r2SCAN+rVV10 run on CuGaSi₂P₄ [I-4] finished: volume = 18 Å³/atom
r²SCAN run on Ta₂VC₂ [Cmcm] finished: volume = 12 Å³/atom
GGA-PBE run on Ta2BAs [P63/mmc] finished: volume = 15 Å³/atom
GGA-PBE run on Hf₂Ir₂SnTe [I-42d] finished: volume = 21 Å³/atom
r²SCAN run on ferrous oxide [C2/c] finished: volume = 12 Å³/atom; vs expt.: FeO (R-3m): volume = 10.04 Å³/atom (12 K, diffraction)
r²SCAN run on CaYAu₂Si₂ [P-6m2] finished: volume = 21 Å³/atom
r2SCAN+rVV10 run on MoO₂Cl₂·H₂O [Pmn2₁] finished: volume = 15 Å³/atom; vs expt.: volume = 15.51 Å³/atom (diffraction)
r2SCAN+rVV10 run on SnTe₂S₆ [R-3] finished: volume = 26 Å³/atom
GGA-PBE run on PbNiF₈ [P-1] finished: volume = 15 Å³/atom
r2SCANh run on LiLuMo2O8 [C2/m] finished: volume = 14 Å³/atom
r²SCAN run on rocksalt tin(II) selenide [Fm-3m] finished: volume = 27 Å³/atom; vs expt.: volume = 27.27 Å³/atom (diffraction)
r²SCAN run on Ta2Fe [I4/mcm] finished: volume = 16 Å³/atom
r2SCAN+rVV10 run on TiTaS4 [P2/m] finished: volume = 19 Å³/atom
r²SCAN run on HfNbC₂ [R-3m] finished: volume = 12 Å³/atom
r2SCAN+rVV10 run on beta-potassium tetrafluoroargentate(II) finished: volume = 17 Å³/atom; vs expt.: K2AgF4 (Cmce): volume = 17.95 Å³/atom (200 K, diffraction)
GGA-PBE run on BaTaIr5B2 [P4/mmm] finished: volume = 17 Å³/atom